Q: What does G0W0 from r2SCAN (with r2SCAN's spin-orbit coupling added) give for BiYO$_4$ [P2/c]?
A: The calculated direct QP gap (G₀W₀+SOC) is 2.34 eV and the smallest vertical gap minus band gap by single-shot GW including spin-orbit effects is 0.06 eV.

Q: What does HSE06 give for Sr2GaSbO6 [I4/m]?
A: The calculated E$_g$^dir is 3.32 eV, the calculated E$_g$^SOC is 3.31 eV, the crystal density is 6.32 g/cm^3 and the formation energy ΔE$_{cp}$ relative to the most competing phases is 13 meV/atom.
As measured, it has a band gap of 3.52 eV (powder, 295 K, diffuse reflectance) and a density of 6.22 g/cm³ (tetragonal).

Q: What does r²SCAN give for Nb$_6$Li$_3$O$_{11}$ [P$\bar{3}$m1] (remark: the magnetic order is undecided)?
A: The magnetization M is 0.15 μB per atom.

Q: What does HSE06 give for tricalcium uranate (Ca$_3$UO$_6$) [P2$_1$/c]?
A: The magnetization M is 0.00 μB per atom.

Task: estimate the HSE06 result for calcium stannate (CaSnO$_3$) [Pnma] (temperature: 300).
Answer: lattice thermal conductivity along the most conductive direction at room temperature from the Boltzmann transport equation with HSE06 6.93 W m-1 K-1, isotopically pure mean κ$_L$ at room temperature (HSE06, BTE) 6.73 W m-1 K-1, τ$_{4ph}$⁻¹/τ$_{tot}$⁻¹ for heat-carrying phonons at room temperature (HSE06, Boltzmann equation) 13.1 %, phonon mean-free-path at a normalised accumulated thermal conductivity of 0.5 at room temperature (Peierls–Boltzmann equation, HSE06) 37.6 nm, aa component of the lattice thermal conductivity tensor at room temperature (phonon Boltzmann equation, DFT-HSE06) 6.27 W m-1 K-1 and κ$_{ph}$,b (300 K, HSE06 BTE) 6.93 W m-1 K-1
Measurements on CaSnO3 (Pnma) find a thermal conductivity of 0.0302 W/(cm K) (ceramic, 317.9 K, sample density 5.08 g/cm3, water absorption 0.57%, longitudinal heat flow).

Q: What does r2SCAN+rVV10 give for In$_3$CuP$_2$Te$_2$ [P$\bar{4}$m2]?
A: The G-modulus is 27 GPa and the tensile modulus is 70 GPa.

Task: estimate the r²SCAN result for CaGeO3 [C2/c].
Answer: formation energy per atom -2.52 eV atom⁻¹
In the lab, CaGeO3 (triclinic, P-1) shows a formation enthalpy of -1285.3 kJ/mol (298 K).

Q: What does r²SCAN give for BaTl$_2$O$_2$ [R$\bar{3}$m]?
A: The crystal density is 8.32 g/cm^3, the formation energy ΔE$_{cp}$ relative to the most competing phases is 17 meV/atom and the cohesive energy is 3.89 eV atom⁻¹.

Q: What does vdW-DF3-opt2 give for Al$_2$Mg$_2$Se$_5$ [P$\bar{3}$m1]?
A: The cell volume per atom is 23.3 Å³ per atom.

Q: What does r²SCAN give for Al$_5$CuW$_2$ [P$\bar{4}$m2]?
A: The magnetization M is 0.00 μB per atom.

Task: estimate the HSE06 result for MgAg$_2$GeO$_4$ [Pc].
Answer: calculated E$_g$ 2.16 eV

Task: estimate the r2SCAN+U, with HSE06's ε∞ result for CuMnO2 [C2/m].
Answer: static dielectric constant κ 9.4

Q: What does r2SCAN+rVV10 give for Ni$_4$TaP$_2$ [P4$_2$/mnm]?
A: The cell volume per atom is 11.4 Å³ per atom.

Q: What does r²SCAN give for AuSmSb$_2$ [P4/nmm] (remark: 4f moments left out)?
A: The magnetization M is 0.00 μB per atom.

Q: What does r2SCAN+rVV10 give for Ta$_2$Ge [Pnma]?
A: The compression modulus is 214 GPa.

Q: What does r²SCAN give for Ge5Te6 [C2/c]?
A: The G-modulus is 13 GPa and the tensile modulus is 32 GPa.

Q: What does r2SCAN+rVV10 give for the (10-14) surface of NaZn4As3 [R-3m]?
A: The surface formation energy is 0.51 J/m2.

Q: What does r2SCAN+DMFT at 600 K with a fixed double counting give for LuMn2 [Cmcm]?
A: The relative change in ρ at one-tenth of the assumed scattering rate is 3 %, the DMFT power factor in the paramagnetic state at 600 K is 0.4 μW/(cm K²) and the paramagnetic DMFT electronic thermal conductivity at 600 K is 9.9 W m-1 K-1.

Task: estimate the r²SCAN result for Ba3Cu4Sb4 [C2/m].
Answer: magnetization M 0.00 μB per atom

Task: estimate the Boltzmann equation in r2SCAN, with Ta's mass set to 31 result for Mg2TaN3 [Cmc21] (temperature: 300, mass of: Ta, mass: 31.0).
Answer: relative coherence contribution to the lattice thermal conductivity at room temperature (BTE, r2SCAN, one element's mass changed) 0.69 %, four-phonon scattering fraction for heat-carrying modes at room temperature from the Boltzmann transport equation with r2SCAN and an altered atomic mass for one element 3.0 %, phonon MFP at 50% κ$_L$ accumulation at room temperature from the r2SCAN BTE with the atomic mass of one element modified 92.7 nm, κ$_L$ along a at room temperature (BTE, r2SCAN, one element's mass modified) 44.81 W m-1 K-1, b-axis lattice thermal conductivity at room temperature (BTE, r2SCAN) with the atomic mass of one element changed 48.97 W m-1 K-1 and c-axis lattice thermal conductivity at room temperature from the Boltzmann transport equation in r2SCAN with the atomic mass of one element altered 59.12 W m-1 K-1

Task: estimate the r2SCAN+rVV10 result for Zr$_7$Sr$_2$O$_{16}$ [R$\bar{3}$].
Answer: maximum acousto-optic figure of merit M$_2$ for longitudinal waves 0.31 10⁻¹⁵ s³/kg, maximum n⁷p²/(ρv) for Brillouin scattering 32.2 10⁻⁹ m² s/kg, pressure derivative of the average refractive index (dn/dP) 0.21 10⁻³ per GPa and maximum stress-optic coefficient 4.43 per TPa

Task: estimate the r2SCAN, with independent particles result for AlAuY [Pnma].
Answer: thin-film extinction coefficient (k) at λ = 193 nm 2.21, film RI at 193 nm 1.58 and layer thickness d (OD = 3, λ = 193 nm) 49 nm

Task: estimate the r²SCAN result for Ti$_8$C$_5$ [R$\bar{3}$m].
Answer: formation energy per atom -0.85 eV atom⁻¹

Task: estimate the r2SCAN+U result for Ni6GeO8 [Fm-3m].
Answer: cell volume per atom 9.7 Å³ per atom

Q: What does HSE06 give for Cu$_4$GeS$_4$ [P2$_1$/c]?
A: The calculated E$_g$ is 1.38 eV.

Q: What does HSE06 give for ZnKSb [P6$_3$/mmc]?
A: The calculated E$_g$^dir is 1.33 eV.

Task: estimate the r²SCAN result for a (110) slab of lithium aluminide (LiAl) [Pm$\bar{3}$m].
Answer: work function 3.45 eV

Task: estimate the Boltzmann equation in r2SCAN result for Mn2CrSbO6 [P21/c].
Answer: ratio of coherence conductivity κ$_c$ to total lattice thermal conductivity κ$_L$ at room temperature (BTE with the r2SCAN functional) 14.55 % and r2SCAN average phonon linewidth-to-frequency ratio at room temperature 3.0 %

Q: What does r²SCAN give for cubic scandium oxide [Ia$\bar{3}$]?
A: The crystal density is 3.86 g/cm^3, the formation energy ΔE$_{cp}$ relative to the most competing phases is -729 meV/atom and the cohesive energy is 7.16 eV atom⁻¹.
As measured, Sc2O3 (Ia-3) has a density of 3.864 g/cm³ (body-centred cubic) and a cohesive energy of 7.03 eV per atom (with the zero-point motion left in, extrapolated to 0 K, from enthalpies of formation and atomisation).

Task: estimate the Boltzmann equation in r2SCAN, with Sc's mass set to 114.8 result for Sc2In4O9 [P-3c1] (temperature: 300, mass of: Sc, mass: 114.8).
Answer: r2SCAN Boltzmann-transport lattice thermal conductivity κ$_{lat}$ at room temperature, averaged over x, y and z, with the mass of one element artificially changed 13.00 W m-1 K-1, maximum directional κ$_L$ at room temperature from the r2SCAN phonon Boltzmann transport equation with one element's mass modified 13.33 W m-1 K-1, lattice thermal conductivity along the least conductive direction at room temperature (BTE, r2SCAN, one element's atomic mass modified) 12.83 W m-1 K-1, ratio of maximum to minimum directional lattice thermal conductivity at room temperature from the Boltzmann transport equation with r2SCAN and an altered atomic mass for one element 1.04, mean phonon thermal conductivity of the isotopically pure crystal at room temperature from the Boltzmann transport equation in r2SCAN, with the mass of one element altered 13.09 W m-1 K-1 and mean fractional linewidth ⟨Γ/ω⟩ at room temperature from the phonon BTE (r2SCAN, one element assigned a different mass) 1.96 %

Q: What does r²SCAN give for yttrium nickel borocarbide (YNi$_2$B$_2$C) [I4/mmm]?
A: The crystal density is 6.19 g/cm^3, the formation energy ΔE$_{cp}$ relative to the most competing phases is -29 meV/atom, the cohesive energy is 6.12 eV atom⁻¹ and the Fermi-level density of states is 0.55 per eV per atom.

Q: What does r²SCAN give for InSc$_2$N (10$\bar{1}$0) [P6$_3$/mmc]?
A: The work function is 3.49 eV.